Q: What does HSE06@PBE give for Ga₂BaAs₂ (010) in P2₁/c (9.9 Å thin film)?
A: The calculated min. direct gap is 1.191 eV.

Q: What does PBE0@PBE give for the (11-20) surface of Cs2ClI in R-3m (10.0 Å film)?
A: The calculated min. direct gap is 5.409 eV.

Q: What does PBE give for BaClBr (100) in P4/nmm (9.9 Å thin film)?
A: The calculated min. direct gap is 4.790 eV.

Task: estimate the SCAN result for NaCl-type YbS (001) (8.5 Å thin film) (remark: 4f levels left out).
Answer: calculated min. direct gap 2.523 eV

Q: What does PBE give for AlYN₂ (11-20) in R3m (3.4 Å thin film)?
A: The calculated min. direct gap is 1.461 eV.

Q: What does r2SCAN give for a nanosheet of HfSSe in C2/m (layer count 2)?
A: The calculated min. direct gap is 0.890 eV.

Q: What does HSE03 give for the (11-20) surface of α-Mg3Bi2 in P-3m1 (4.7 Å film)?
A: The calculated min. direct gap is 1.261 eV.

Q: What does HSE06@PBE give for the (0001) surface of alpha-quartz SiO2 in P3221 (5.5 Å film)?
A: The calculated min. direct gap is 5.391 eV.
In experiments on bulk SiO2 (P42/mnm), the optical gap is 8.75 eV (single crystal, 290 K, optical absorption threshold).

Task: estimate the LDA result for GaInAl₂O₆ in P-3m1.
Answer: calculated min. direct gap 2.974 eV

Task: estimate the r2SCAN result for ZnSiN₂ (11-20) in P3m1 (9.1 Å thin film).
Answer: calculated min. direct gap 1.403 eV

Task: estimate the HSE03 result for a sheet of BiBr3 in P-31m (2 layers).
Answer: calculated min. direct gap 3.410 eV

Task: estimate the HSE06 result for orthorhombic Sb₂O₃ (001) in Pccn (10.8 Å thin film).
Answer: calculated min. direct gap 3.059 eV
When bulk Sb2O3 (orthorhombic, Pccn) is measured, the optical gap is 3.3 eV.

Q: What does HSE06@PBE give for the (110) surface of ZnO in F-43m (11.3 Å film)?
A: The calculated min. direct gap is 2.717 eV.
In the lab, bulk ZnO (zinc blende, F-43m) shows a band gap of 3.27 eV.

Task: estimate the rVV10 result for a nanosheet of Zr₂Hf₃S₉Se in Cm (layer count 2).
Answer: calculated min. direct gap 0.997 eV

Task: estimate the PBE result for Si₃C₂Ge (110) in C222₁ (4.5 Å thin film) (remark: doubtful: the gap is so narrow that the bands may be crossed or inverted).
Answer: calculated min. direct gap 0.131 eV

Task: estimate the GLLB-SC result for a film, in (11-20) orientation, of ZnMgSe₂ (approximately 8 Å thick, {110} in cubic notation, with oxygen replacing the outermost selenium).
Answer: calculated min. direct gap 3.750 eV